DFT results

Experimentally, ZrS (P4/nmm) has a volume of 19.88 Å³/atom (diffraction). zirconium monosulfide (P4/nmm) was studied in r²SCAN, where its volume per atom equals 18.0 A^3/atom.

BaBF5 (Amm2) was studied in PET-MAD-S 1.6 (machine-learned potential), where its volume per atom equals 13.8 A^3/atom.